Computed values

sX-LDA run on Hg3Cd5S5Se3 in P3m1, on the lattice of Hg3Zn5S5Se3 finished: calculated direct gap Eg,dir = 0.782 eV
DFT (PBEsol) run on CdRhNiPb in No. 216 finished: atomic volume = 16.3 Å^3/atom
HSE06+D3 run on H₃OI in No. 160, in the H₃OBr lattice finished: calculated direct gap Eg,dir = 5.321 eV
DFT (r2SCAN) run on L12 FePt3 in Pm-3m (remark: not the ground state) finished: atomic volume = 14.7 Å^3/atom; vs experiment: volume 14.42 Å³/atom (diffraction)
DFT (PBEsol) run on CrIr₃ in No. 221 finished: heat of formation = -0.21 eV per atom
DFT-LDA run on Al3PAsSb in Cm finished: CBM effective mass = 0.33 m_0
WC run on TiIrCoAl in No. 216, at a pressure of 4 GPa finished: atomic volume = 13.0 Å^3/atom
DFT (PBEsol) run on Li₃PTeSe₃ in No. 8 finished: heat of formation = -0.67 eV per atom
GAM run on Cr3N in P6322 finished: lowest zone-centre optic mode frequency (negative when imaginary) = 161.1 cm-1
SG4 run on Pb₃Ga₃Ge₂SbO₁₄ in No. 150 finished: hole effective mass mh* harmonically averaged over directions = 1.639 m_0
r2SCAN+SOC run on MgTa₂C in No. 166 finished: calculated band-gap energy = 0.00 eV
DFT (PBEsol) run on HfRhCuZn in No. 119 (remark: without LO-TO splitting) finished: top zone-centre optical mode = 203 cm-1
hybrid DFT (HSE06) run on Co₃Al₂Ge₂ in No. 71, under biaxial strain of -1% in the (100) plane finished: calculated band-gap energy = 0.00 eV
DFT (r2SCAN) run on CaZn₄S₄Se in No. 160 finished: volumetric mass density = 3.815 g/cm³, average nearest-neighbor distance = 2.380 Å, a-axis lattice constant = 3.936 Å, length of lattice vector c = 49.52 Å, ⟨dNN⟩ (Ca site, 4-fold coordination) = 2.636 Å
DFT (PBEsol) run on LaSnC in No. 129 finished: heat of formation = 0.32 eV per atom
DFT-LDA run on GeSi3 in R-3 finished: calculated band-gap energy = 0.00 eV
DFT (PBEsol) run on HfPdSi in No. 62 finished: bulk modulus B = 186 GPa
vdW-DF-C09 run on TaVPd₂Al₂ in No. 115 finished: lowest zone-centre optic mode frequency (negative when imaginary) = 131.8 cm-1
v2-sregTM run on ordered Sc₀.₅In₀.₂₅Al₀.₂₅N in No. 12 finished: calculated direct gap Eg,dir = 1.938 eV
EAM (force field) run on Ti₄Pd in No. 139 (remark: doubtful: it relaxed to a cell whose proportions differ from the given one's by over 8%) finished: atomic volume = 17.4 Å^3/atom
HISS+SOC run on Pt₂CuGa in No. 47 finished: calculated band-gap energy = 0.00 eV
AM05 run on CrB4 in Immm, -0.8% uniaxial strain along [100] finished: calculated band-gap energy = 0.00 eV
DFT (r2SCAN) run on ZnGePAs in No. 9 finished: hole effective mass mh* harmonically averaged over directions = 0.173 m_0
r2SCAN+D3(BJ) run on HgBe₄STe₄ in No. 160 finished: atomic volume = 22.8 Å^3/atom
DFT (PBEsol) run on RbAgTe in P63/mmc finished: elastic constant C13 = 10.73 GPa, elastic constant C33 = 26.58 GPa, elastic constant C44 = 11.56 GPa, Voigt-Reuss-Hill Poisson ratio ν_VRH = 0.259, polycrystalline longitudinal sound velocity = 2.994 km/s, shear sound speed (polycrystalline) = 1.708 km/s
DFT (r2SCAN) run on ordered Hf₂Zr₀.₅Ti₀.₅Sn in No. 139 finished: heat of formation = -0.27 eV per atom
mBEEF run on Ba₂H₃Cl in No. 164 finished: heat of formation = -1.24 eV per atom
optB88-vdW run on ordered CsCl₀.₂₅Br₀.₇₅ in No. 221 finished: calculated direct gap Eg,dir = 4.341 eV
MS1 run on MgWO₄ (magnesium tungsten oxide) in No. 88 (remark: doubtful) finished: hole effective mass mh* harmonically averaged over directions = 1.912 m_0
PBEsol+D3 run on ordered Zn₀.₂₅Cd₀.₂₅Hg₀.₅Se₀.₂₅Te₀.₇₅ in No. 25 finished: lowest zone-centre optic mode frequency (negative when imaginary) = 16.43 cm-1
r2SCAN+SOC run on Ti₂NbPt in No. 225 finished: calculated band-gap energy = 0.00 eV
DFT (PBEsol) run on MoWO4 in P-421m (remark: doubtful) finished: ρ(300 K) = 46.7 micro-ohm cm